CdZn3S2Se2 [P3m1], -2.4% (0001) biaxial strain by DFT (PBE) (remark: without LO-TO splitting) → highest Γ-point phonon frequency 311 1/cm
ZrNbC [P2/m] by PET-OMat-S (machine-learned potential) → lowest optical phonon frequency at Γ (imaginary shown as negative) 160.5 1/cm
Pb2ScNbO6 [Amm2], on the lattice of Pb2InNbO6 by HSE06 hybrid DFT → calculated min. direct gap 3.901 eV [measured: unstrained Pb2ScNbO6 (alloy, Pm-3m): band gap 3.2 eV (optical absorption edge)]
InGa3N2As2 [Pm] by DFT (PBEsol) → volume 17 Å³ per atom
orthorhombic tridymite (SiO2) [C2221], +3% biaxial strain in the (100) plane by RPBE → calculated E_g 6.0 eV [measured: unstrained SiO2 (quartz, P3121): band gap 9.0 eV (approximate)]
CoCu2Ti [P4mm] by PET-OMat-S (machine-learned potential) → c44 67.77 GPa, Poisson's ratio (Hill) 0.403
Ba2ScNbO6 [P4/mmm] by DFT (PBEsol) → volume 14 Å³ per atom
AuCuAl4 [Cccm] by MACE-MPA-0 (machine-learned potential) → lowest optical phonon frequency at Γ (imaginary shown as negative) 55.14 1/cm
Hf2ZrNiSi4 [Pm] by PET-OMat-S (machine-learned potential) → shear modulus (VRH average) 53.13 GPa, aggregate Young's modulus Y (VRH) 139.8 GPa, Poisson's ratio (Hill) 0.316, longitudinal wave speed c_L in a polycrystal 5.003 km s⁻¹, polycrystalline transverse sound velocity 2.596 km s⁻¹, elastic-constant Debye temperature T_D 341.1 K
Nb2CSb [P63/mmc], on the lattice of Nb2CAs by AM05 → N(E) within ~0.2 eV of E_F 0.421 states/eV per atom
Ba2SbVO6 [P4/mmm] by DFT-LDA → magnetization M 0.1 μB/atom
BaSnTi2O6 [P4mm] by SevenNet-0+D3(BJ) (machine-learned potential) (remark: doubtful: it relaxed to a cell whose proportions differ from the given one's by over 8%) → volume 13 Å³ per atom
ScCl [R-3m] by rev-vdW-DF2 → N(E) within ~0.2 eV of E_F 1.829 states/eV per atom, average band velocity magnitude at E_F 0.905 10⁵ m/s
Ru5Pt [P-6m2] by r2SCAN meta-GGA → N(E) within ~0.2 eV of E_F 0.900 states/eV per atom
tetragonal PbTiO3 [P4mm], -1.5% biaxial strain in the (110) plane by DFT (PBEsol) → volume 12 Å³ per atom [measured: unstrained PbTiO3 (P4mm): volume 12.66 Å³/atom (90 K, diffraction)]
Mg2SSe [P3m1] by DFT-LDA → theoretical density 2.805 g cm⁻³, nearest-neighbor distance averaged over all atoms 2.463 Å, unit cell dimension a 4.068 Å, c 13.19 Å, avg. NN distance at the Mg site (4 neighbors) 2.486 Å
PbCd2SeTe2 [Imm2], at 6 GPa by HSE06@PBE → calculated min. direct gap 1.794 eV
Ge2SiN4 [I-42d], +1% biaxial strain in the (001) plane by DFT (PBEsol) (remark: doubtful) → reciprocal of the direction-averaged inverse hole effective mass 1.452 m_e
2H-CuGaO2 [P63/mmc], -1% (0001) biaxial strain by DFT (PBE) → strain energy per atom 2.131 meV per atom, average in-plane stress (tensile positive) -2.728 GPa
SnHfS2Se2, two-dimensional structure by DFT-LDA → WF 6.3 eV
α-NaAlO2, ε_[1-100] = +1%, uniaxial by PBE+D3 → electron effective mass 0.39 m_e
1T-HfS2 [P-3m1] by rev-vdW-DF2 → compression modulus 43 GPa [measured: bulk modulus 31.9 GPa]
Bi4Se3Te3, two-dimensional structure, using the Bi4S3Te3 cell parameters by DFT (PBE) → nearest-neighbor distance averaged over all atoms 2.970 Å, thickness between the outermost atoms 7.546 Å, average Se-site bond length (first coordination sphere) 3.008 Å
rock-salt PbSe [Fm-3m], at 0.5 GPa by DFT (PBE) → volume 30 Å³ per atom [measured: PbSe (Fm-3m) at ambient pressure: volume 28.67 Å³/atom (298 K, diffraction)]